## BaSrO2 (#166), (0001) biaxial strain, ε = -4.5%
PBEsol+D3(BJ) results
effective mass of electrons: 0.49 m_e

## GaSb-I
DFT-PBEsol results
bulk modulus: 51 GPa
lab value: bulk modulus = 57 GPa

## Mn3NiF8 (#111)
DFT-PBEsol results
enthalpy of formation: -1.95 eV atom⁻¹

## Ti3AlN (#221), uniaxial strain ∥ [110]: +3%
DFT-PBEsol results
calculated density: 4.461 g/cm3
nearest-neighbor distance averaged over all atoms: 2.205 Å
shortest bond length from Al to its first coordination sphere: 2.861 Å
distance from aluminum to the furthest atom in its first coordination sphere: 2.976 Å
mean lateral strain ε_lat: -1.100 %

## SnGe3Si12 (#160), (0001) biaxial strain, ε = +0.75%
DFT (r2SCAN) results
relative change in the (0001) interplanar spacing: -0.279 %

## Be15Hf6Co8 (#225)
DFT-PBE results
unit cell dimension a: 10.93 Å

## ZrNbNi2 (#6)
DFT-PBEsol results
volume: 15.1 Å3/atom

## CoPt3Ni4Si8 (#8)
DFT-PBEsol results
volume: 12.9 Å3/atom

## VAl5 (R-3c), -1% biaxial strain in the (0001) plane
DFT-PBE results
density of states within about 0.4 eV of the Fermi energy: 0.396 states/eV per atom
strain energy: 2.047 meV per atom
mean in-plane normal stress in the tension-positive convention: -2.219 GPa

## Pb2NbZrO6 (#123), (001) biaxial strain, ε = -1.5%
DFT-PBE results
density of states within about 0.2 eV of the Fermi energy: 0.360 states/eV per atom
strain energy: 6.903 meV per atom
mean in-plane normal stress in the tension-positive convention: -5.299 GPa

## Ca2LaIrO6 (#148)
DFT-PBE results
volume: 14.4 Å3/atom

## C54 TiSi2
PET-OMAD-S (machine-learned potential) results
volume: 13.8 Å3/atom
lab value: volume = 14.14 Å³/atom (diffraction)

## YScAlN3 (#44)
DFT-PBE results
volume: 11.8 Å3/atom

## Ti3Nb3Ga2 (#25)
DFT-PBEsol results
enthalpy of formation: -0.28 eV atom⁻¹

## NbMoCo4 (#216), (001) biaxial strain, ε = -3.6%
MS2 results
density of states within about 0.2 eV of the Fermi energy: 1.442 states/eV per atom

## wolframite-type NiWO4, (100) biaxial strain, ε = -2%
DFT-PBE results
largest local magnetic moment (spin contribution): 1.542 μB
lab value: NiWO4 (P2/c): ordered moment = 2.25 μB (for Ni, by neutron diffraction, on a single crystal)

## tetragonal SrHfO3 (#140), (001) biaxial strain, ε = -2.25%
MACE-MPA-0+D3(BJ) (machine-learned potential) results
strain energy: 13.58 meV per atom
mean in-plane normal stress in the tension-positive convention: -7.352 GPa

## Ga8TeSe7 (P3m1), +1% uniaxial strain along [11-20]
PBE+D3(BJ) results
mean lateral strain ε_lat: -0.230 %

## Cu2BrI (#160)
r²SCAN+rVV10 results
remark: doubtful: it includes the strain energy of another functional's geometry
enthalpy of formation: -0.41 eV atom⁻¹

## Ge5SiN8 (#166), uniaxial strain ∥ [1-100]: -3.6%
PET-OMAD-S+D3(BJ) (machine-learned potential) results
volume: 9.3 Å3/atom

## W4SSe7 (#156), (0001) biaxial strain, ε = -1%
HSE06@PBE results
calculated band gap Eg: 1.17 eV

## NaBiTi2O6 (#123)
MACE-MPA-0 (machine-learned potential) results
volume: 11.9 Å3/atom

## SnGe (#119), (001) biaxial strain, ε = +2.4%
PET-MAD-S 1.6 (machine-learned potential) results
volume: 29.8 Å3/atom

## In2Ga2SSe3 (P3m1), -2.4% biaxial strain in the (0001) plane
HSE06@PBE results
calculated band gap Eg: 1.72 eV

## AgBiO2 (#166), (0001) biaxial strain, ε = +1.5%
DFT-PBE results
harmonic mean of the directional hole effective masses: 1.541 m_e

## Ga3AlN4 (#8), (010) biaxial strain, ε = -1%
DFT-PBE results
unit cell dimension a: 11.65 Å
b lattice parameter: 3.216 Å
unit cell dimension c: 5.477 Å
calculated density: 5.358 g/cm3
nearest-neighbor distance averaged over all atoms: 1.926 Å
shortest bond length from Al to its first coordination sphere: 1.899 Å

## LiCaTiH6 (#216)
PET-OMat-S (machine-learned potential) results
min. optical phonon freq. at Γ (imag. as negative): -422.9 1/cm

## LaTaO4 (P-4m2)
revPBE results
harmonic mean of the directional hole effective masses: 4.756 m_e

## InGa4AlP6 (#146), (0001) plane strained biaxially by +2%, remaining dimensions unchanged
DFT-PBEsol results
remark: doubtful
static relative permittivity: 12.9

## pyrite-type CdSe2, (001) plane strained biaxially by +2%, remaining dimensions unchanged
DFT-PBEsol results
harmonic mean of the directional hole effective masses: 0.417 m_e
strain energy: 6.502 meV per atom
mean in-plane normal stress in the tension-positive convention: 2.230 GPa

## Nb4AlC3 MAX phase
revTPSS results
volume: 12.8 Å3/atom

## GaBP2 (#115)
PET-OMat-S (machine-learned potential) results
C44: 92.36 GPa
polycrystalline Poisson's ratio ν (Hill average): 0.221
HV (empirical estimate): 11.43 GPa
longitudinal sound velocity vl (polycrystalline): 7.538 km/s
transverse acoustic velocity vT in polycrystalline form: 4.514 km/s
θD^el: 591.1 K